Calculated properties

DFT-r2SCAN gives hexagonal TiTa3B8 [P6/mmm] a ρ of 10.46 g cm⁻³, a decomposition energy ΔEd (compound minus competing phases) of 39 meV/atom, an E_coh of 7.31 eV per atom and a Fermi-level density of states of 0.25 per eV per atom.
DFT-r2SCAN predicts that tetragonal BaLaCuO2(BO3) [P4bm] has a volume per atom of 13.0 Å3/atom. Experimentally, it has a volume of 12.96 Å³/atom (diffraction).
DFT-r2SCAN gives Ta3NbS6 [P6322] a magnetic moment per atom of 0.00 μ_B/atom.
DFT-r2SCAN gives the (012) surface of HfAg3 [Pmmn] a surface energy per unit area of 1.41 J/m2.
DFT-r2SCAN gives Mg4Te3S [P-43m] a r2SCAN high-frequency relative permittivity of 4.76.
DFT-r2SCAN gives Cd4ZnS5 [Cmc21] a static dielectric constant ε0 of 8.9.
DFT-r2SCAN predicts that monoclinic NaCaYMoO6 [P21] (NSP calculation) has a ρ of 4.50 g cm⁻³ and an E_coh of 5.86 eV per atom.
DFT-PBEsol gives Hf6N5 [C2/m] a ρ of 13.88 g cm⁻³, a decomposition energy ΔEd (compound minus competing phases) of 4 meV/atom and a Fermi-level density of states of 0.35 per eV per atom.
DFT-r2SCAN gives orthorhombic Sc6ZnTe2 [Pnma] a ΔHf of -0.71 eV per atom.
DFT-r2SCAN gives tetragonal Ba2Fe2OS2F2 [I4/mmm] a ρ of 5.17 g cm⁻³ and a decomposition energy ΔEd (compound minus competing phases) of 39 meV/atom.
r2SCAN+rVV10 gives the (01-11) surface plane of EuGe2-type CaSi2 a surface energy per unit area of 0.82 J/m2.
Boltzmann equation in the hybrid HSE06, with Be's mass set to 65.4 gives chalcopyrite BeGeAs2 (temperature: 300, mass of: Be, mass: 65.4) a direction-averaged lattice thermal conductivity κ_lat at room temperature from the HSE06 phonon BTE with one element's atomic mass altered of 40.74 W/m-K, a phonon thermal conductivity κph in the best heat-conducting direction at room temperature from HSE06 Boltzmann transport, with the mass of one atomic species altered of 41.05 W/m-K, a smallest eigenvalue of κ_lat (HSE06, phonon BTE, T = 300 K, one element's mass altered) of 40.13 W/m-K, a HSE06 BTE anisotropy factor of κ_lat (max/min over directions) at room temperature with the mass of one atomic species changed of 1.02, a HSE06-BTE mean phonon thermal conductivity κph at room temperature with no isotope disorder and the mass of one element substituted of 41.85 W/m-K and an average phonon linewidth-to-frequency ratio at room temperature from the HSE06 Boltzmann transport equation with the mass of one element altered of 0.34 %.
DD-RSH-CAM with spin-orbit coupling gives barite-type RbClO4 a computed Eg^dir − Eg (DD-RSH-CAM) of 0.02 eV.
DFT-PBEsol gives hexagonal Nd3MnBi5 [P63/mcm] (remark: 4f moments left out) a magnetic moment per atom of 0.39 μ_B/atom.
r2SCAN+rVV10 predicts that MgAl2S4 [P-3m1] has a volume per atom of 20.5 Å3/atom. Experiment gives MgAl2S4 (Pnma) a volume of 19.10 Å³/atom (diffraction).
DFT-r2SCAN gives the (010) surface of Zr5N2 [C2/c] a surface energy per unit area of 2.09 J/m2.
r2SCAN+rVV10 gives orthorhombic Mo2SBr2 [Cmcm] a magnetic moment per atom of 0.00 μ_B/atom.
vdW-DF-cx gives tetragonal BaSrZn [P4/nmm] a ΔHf of -0.15 eV per atom.
DFT-r2SCAN predicts that tetragonal CaSmAlO4 [I4mm] has a ρ of 5.81 g cm⁻³ and a decomposition energy ΔEd (compound minus competing phases) of 6 meV/atom.
DFT-HSE06 predicts that sulvanite Cu3NbS4 has a computed direct band gap of 3.11 eV and a computed band gap including spin-orbit coupling of 2.60 eV.
DFT-r2SCAN predicts that tetragonal FeAl3 [P42/mnm] has a rigidity modulus of 82 GPa and a Young's modulus E of 201 GPa. Experimentally, FeAl3 (C2/m) has a Young's modulus of 130 GPa.
phonons at Γ and the response to a field (r2SCAN) predicts that rhombohedral ZrSnO3 [R-3] has a DC dielectric constant specified in the AMSET settings of 14.8 and an effective polar optical phonon energy ħω_po of 71 meV.
r2SCAN, with HSE06's ε∞ predicts that Mg2CoTa2O8 [C2/c] has a max. Gamma-point phonon frequency (incl. LO/TO splitting) of 851 cm^-1 and a static birefringence of 0.841.
DFT-r2SCAN gives Sc4Bi2O [I4/mmm] a ratio of the two largest principal plasma energies (smaller/larger) of 1, an integrated solar absorptance A_sol of an optically flat surface of 56 %, a visible light transmittance of a film 10 nm thick of 44 %, a plasmonic figure of merit −ε′/ε″ at 633 nm of 0.00, a reflectivity R(λ = 633 nm) of 33 % and an absolute reflectance anisotropy between polarizations at 633 nm of 0 points.
DFT-r2SCAN gives the (110) surface plane of orthorhombic ZrFeCo [Imma] a surface energy per unit area of 2.39 J/m2.
DFT-r2SCAN gives the (01-18) surface plane of rhombohedral Ti2VMo2 [R-3m] a surface energy per unit area of 2.45 J/m2.
PBE0 predicts that BaDy2O4 [Pnma] has a ρ of 8.05 g cm⁻³ and a decomposition energy ΔEd (compound minus competing phases) of -19 meV/atom.
r2SCAN+U+rVV10 gives monoclinic RbMo3Cl7 [C2/c] a ρ of 3.52 g cm⁻³ and a decomposition energy ΔEd (compound minus competing phases) of 274 meV/atom.
HSE06+D3 predicts that Ho2CCl2 [R-3m] has a ΔHf of -1.80 eV per atom.
DFT-HSE06 gives orthorhombic CuMgInTe3 [C2221] a computed direct band gap of 1.51 eV.
ensemble Monte Carlo (on r2SCAN's valleys corrected by HSE06) predicts that monoclinic GaAlS3 [Cc] has a v_drift (electrons, F = 100 kV/cm) of 0.70 10⁷ cm/s.
DFT-r2SCAN predicts that half-Heusler TiPdSn [F-43m] has a lattice contribution to the thermal conductivity along a at room temperature (Boltzmann transport, r2SCAN functional) of 14.55 W/m-K, a lattice thermal conductivity along the b axis at room temperature (BTE, r2SCAN) of 14.55 W/m-K, a phonon thermal conductivity along the c axis at room temperature from r2SCAN Boltzmann transport calculations of 14.55 W/m-K, a phonon mean free path at which the normalized cumulative κL reaches 0.5 (BTE with r2SCAN, T = 300 K) of 95.1 nm, a κL (avg., isotopically pure, 300 K, r2SCAN-BTE) of 15.19 W/m-K and a Γ_4ph/Γ_total of heat-carrying phonons at room temperature (r2SCAN, BTE) of 4.7 %.